Task: estimate the DFT-PBEsol result for a two-dimensional structure of WMoS4 (+0.75% uniaxial strain in its plane, at right angles to a shortest lattice vector).
Answer: unit cell dimension a 3.139 Å, b-axis length 5.487 Å, mean nearest-neighbor separation 2.395 Å, thickness between the outermost atoms 3.119 Å, shortest W–neighbor distance in the first coordination shell 2.397 Å and longest center-to-vertex distance in the W coordination polyhedron 2.397 Å

Task: estimate the PET-OMat-S+D3(BJ) (machine-learned potential) result for Sb2STe2 (No. 160).
Answer: elastic stiffness constant C44 20.74 GPa and polycrystalline Poisson's ratio ν (Hill average) 0.182

Task: estimate the DFT (LDA) result for WReS4 (No. 187).
Answer: average DOS within approximately ±0.2 eV of the Fermi level 0.599 states/eV per atom, spin polarisation of the electronic states near the Fermi level 6.19 % and max. atomic spin moment m_s 0.208 Bohr magnetons

Q: What does MS2 give for chalcopyrite MgSiN2 (I-42d) (remark: doubtful: it includes the strain energy of another functional's geometry)?
A: The energy relative to the Pna21 phase is 28.43 meV atom⁻¹.

Q: What does MACE-MPA-0 (machine-learned potential) give for LiLu4AlS8 (No. 216)?
A: The minimum optical phonon frequency ω_min at the Γ point (imaginary modes negative) is 43.67 cm-1.

Q: What does DFT-PBEsol give for NaLi2F3 (No. 71) (at 3 GPa)?
A: The minimum optical phonon frequency ω_min at the Γ point (imaginary modes negative) is 33.32 cm-1 and the relative permittivity ε_r (electronic contribution, averaged over directions) is 2.020.

Q: What does SevenNet-0+D3(BJ) (machine-learned potential) give for Zr2O3Te (No. 25)?
A: The cell volume per atom is 19.6 Å³ per atom.

Q: What does optB88-vdW give for Na6NI3 (No. 225)?
A: The hole eff. mass (directional harmonic avg.) is 3.770 m₀.

When unstrained LaMn2Ge2 (ThCr2Si2 type, I4/mmm) is measured, the saturation moment per atom is 0.6 μB (powder, 4.2 K, at 20 kOe, Faraday method).
Task: estimate the DFT-PBE result for LaMn2Ge2 (I4/mmm) (-4.5% biaxial strain in the (001) plane, other dimensions held).
Answer: total magnetic moment per atom 0.73 μ_B/atom

Experiment gives TiN (Fm-3m) a volume of 9.49 Å³/atom (diffraction).
Task: estimate the rSCAN result for δ-TiN.
Answer: cell volume per atom 9.5 Å³ per atom

Experimentally, RhFe (Pm-3m) has a saturation moment per atom of 1.85 μB (CsCl-type, polycrystal, 52.0 at.% Rh; high-temperature ferromagnetic phase, extrapolated to 0 K, magnetization).
Q: What does SCAN give for CsCl-type RhFe?
A: The total magnetic moment per atom is 2.20 μ_B/atom.

Experimentally, unstrained AlN (2H, P63mc) has a band gap of 6.2 eV (300 K).
Q: What does revPBE give for wurtzite AlN (P63mc) (+0.8% uniaxial strain along [0001])?
A: The calculated min. direct gap is 4.024 eV.